Simulation summary

PtNiNb6 (Pm-3)
functional: DFT (r2SCAN)
volume: 16.8 Å³/atom

C6H4Br2O2Se (Pc), under an applied pressure of 1 GPa
functional: CHGNet 0.3.0+D3(BJ) (machine-learned potential)
remark: without LO-TO splitting
top optical phonon: 3006 cm-1

C6H6N2O4S (Cc)
functional: rVV10
volume: 10.1 Å³/atom
expt.: volume 10.65 Å³/atom (291 K, diffraction)

CaAsS3 (R-3)
functional: r2SCAN+D3(BJ)
density: 2.838 g/cm³
mean distance to the nearest neighbour: 2.296 Å
lattice constant a: 6.595 Å
lattice constant c: 19.68 Å
mean distance from the As site to its 4 nearest neighbours: 2.222 Å

Al2Rh3Fe (P4/mmm), -0.8% (001) biaxial strain
functional: PET-OMat-S (machine-learned potential)
energy relative to the unstrained cell: 1.296 meV/atom
mean in-plane stress, positive in tension: -1.897 GPa

C4H20B4Cl2N2O6 (P-1), under an applied pressure of 2 GPa
functional: r2SCAN+D3(BJ)
volume: 8.2 Å³/atom

Sr2AlNbO6 (Fm-3m)
functional: SevenNet-l3i5 (machine-learned potential)
volume: 12.2 Å³/atom

Al4Ni2WTi (Pmm2)
functional: PET-OMat-S (machine-learned potential)
remark: without LO-TO splitting
top optical phonon: 377 cm-1

CoPt2Pd (P4/mmm), on the lattice of CoPt2Ni
functional: WC
net moment: 0.67 μB/atom

Mn2FePtNi8 (Cm)
functional: hybrid DFT (HSE06)
remark: doubtful: it includes the strain energy of another functional's geometry
energy of formation: -0.30 eV/atom

Rb2TeCl4I2 (I4/m)
functional: DFT (PBEsol)
remark: without LO-TO splitting
top optical phonon: 259 cm-1

Co4TaSi5 (P4/mmm), constrained to the TaCo4Al5 lattice
functional: PBEsol+DMFT
calculated band gap: 0.00 eV